Calculated properties

AsK₃Se₁₁Ta₂ (space group #9) by B3LYP (remark: it relaxed far from the starting structure) => enthalpy of formation -0.8 eV/atom
hexagonal copper(II) selenide by BLYP => enthalpy of formation -0.2 eV/atom; vs experiment: formation enthalpy -39.5 kJ/mol, or -0.205 eV/atom (298 K)
aluminum antimonide by rVV10 => second-order elastic constant C33 75.3 GPa, second-order elastic constant C44 36.1 GPa, second-order elastic constant C66 36.1 GPa; vs experiment: C44 41.5 GPa (single crystal, 298 K, adiabatic)
Fe₂LuO₄ (space group #166) by revPBE (remark: in its own antiferromagnetic order) => magnetic moment per atom 0.0 μB per atom; vs experiment: saturation moment per atom 0.4143 μB (charge-ordered layered rhombohedral-derived, magnetisation)
Th7Rh3 (space group P63mc) by optB86b-vdW => cell length a 9.968 Å, c 6.244 Å; vs experiment: a = 10.02 Å (D10_2)
PdSc (space group #221) by DFT-LDA => volume per atom 17 Å³ per atom; vs experiment: volume 17.69 Å³/atom (diffraction)
olivine cobalt orthosilicate by DFT-LDA (remark: in its own antiferromagnetic order) => magnetic moment per atom 0.0 μB per atom
cesium tetrachloromercurate (space group #62) by r²SCAN+D3 => second-order elastic constant C33 13.2 GPa, second-order elastic constant C44 1.8 GPa, second-order elastic constant C66 1.4 GPa
niobium pentabromide (space group #2) by optB88-vdW => enthalpy of formation -0.9 eV/atom; vs experiment: NbBr5 (monoclinic): formation enthalpy -556 kJ/mol, or -0.96 eV/atom (298 K)
alpha-magnesium bismuthide (space group #164) by r²SCAN+rVV10 => volume per atom 28 Å³ per atom
zircon-type ytterbium phosphate by DFT-LDA (remark: without LO-TO splitting) => top zone-centre optical mode 1059 1/cm; vs experiment: highest zone-centre phonon 1065 cm⁻¹ (295 K, micro-Raman)
3R-ZrCl2 (space group R3m) by r²SCANh => enthalpy of formation -2.0 eV/atom; vs experiment: ZrCl2 (phase not stated): formation enthalpy -120 kcal/mol, or -1.73 eV/atom (single crystal, 298.15 K)
ammonium chloride (space group #215) by vdW-DF-cx => volume per atom 9 Å³ per atom
B11 AgTi by r2SCAN meta-GGA => enthalpy of formation -0.1 eV/atom; vs experiment: formation enthalpy -3.199 kJ/mol, or -0.01658 eV/atom (powder, direct synthesis calorimetry)
EuP₂Zn₂ (space group #164) by AM05 => speed of sound for longitudinal waves 4.73 km s⁻¹, shear sound velocity 2.74 km s⁻¹, characteristic Debye temperature Θ 338 K
CsO₈Te₃Y (space group #148), at the r²SCAN equilibrium geometry by G0W0 and the Bethe-Salpeter equation, for the lowest exciton, which may be dark or indirect => theoretical optical bandgap (E_g^opt) 4.55 eV
B2 ZrCo (space group Pm-3m) by vdW-DF-cx => enthalpy of formation -0.3 eV/atom; vs experiment: formation enthalpy -71.6 kJ/mol (298 K, direct synthesis calorimetry)
CsCdAuS2 (space group Cmme) by r2SCAN meta-GGA => enthalpy of formation -0.9 eV/atom
2H-gallium(II) sulfide, r2SCAN+rVV10 optimized structure by G0W0 from HSE06 => theoretical band-gap energy 3.0 eV; vs experiment: band gap 2.5 eV
hcp zinc (space group #194) by OFR2 (remark: without LO-TO splitting) => top zone-centre optical mode 130 1/cm; vs experiment: highest zone-centre phonon 4.57 THz (hcp, 80 K, Γ3+ mode)
rutile tin dioxide (space group #136), r2SCAN+rVV10 optimized structure by r2SCAN meta-GGA => high-frequency dielectric constant 4.09; vs experiment: electronic permittivity 3.9 (rutile)
tetragonal molybdenum disilicide by PET-MAD (a learned potential that was trained on r²SCAN), at its own relaxed structure and not DFT's => volume per atom 13 Å³ per atom; vs experiment: volume 13.42 Å³/atom (diffraction)
chromium(III) oxychloride (space group #59) by rev-vdW-DF2 => second-order elastic constant C33 29.8 GPa, second-order elastic constant C44 12.9 GPa, second-order elastic constant C66 43.8 GPa
half-Heusler BiGdPd by BLYP => second-order elastic constant C33 98.9 GPa, second-order elastic constant C44 29.5 GPa, second-order elastic constant C66 29.5 GPa
C16 Zr2Ni (space group I4/mcm) by revPBE+D3 => second-order elastic constant C33 181 GPa, second-order elastic constant C44 31.1 GPa, second-order elastic constant C66 11.5 GPa; vs experiment: C33 147 GPa (CuAl2 (C16) type), C44 23.99 GPa (single crystal, 293 K), C66 9.66 GPa (single crystal, 293 K)
Y5Sn3 (space group P63/mcm) by r²SCAN0 => magnetic moment per atom 0.0 μB per atom
cubic perovskite potassium tantalate by HSEsol => theoretical smallest valence-to-conduction band separation at the same k-point 4.20 eV; vs experiment: smallest direct gap 4.35 eV (single crystal, spectroscopic ellipsometry)
Y5Pb3 (space group P63/mcm) by optB86b-vdW => enthalpy of formation -0.6 eV/atom; vs experiment: formation enthalpy -518.4 kJ/mol (high-temperature direct synthesis calorimetry)
B₄Cr₃ (space group #71) by optB88-vdW => magnetic moment per atom 0.0 μB per atom
lanthanum calcium oxyborate (space group #8) by vdW-DF3-opt2 => theoretical band-gap energy 4.3 eV
α-lithium iridate by HSEsol => cell length a 5.042 Å, lattice parameter b 8.771 Å, c 5.055 Å, beta 109.21 °; vs experiment: a = 5.175, b = 8.936, c = 5.119 Å (single crystal, 295 K, single-crystal X-ray diffraction, on the paper's own axes)
CdCeCsSe₃ (space group #63) by rev-vdW-DF2 => cell length a 4.394 Å, lattice parameter b 15.745 Å, c 11.371 Å; vs experiment: a = 4.388, b = 15.758, c = 11.424 Å (153 K, diffraction, on the paper's own axes)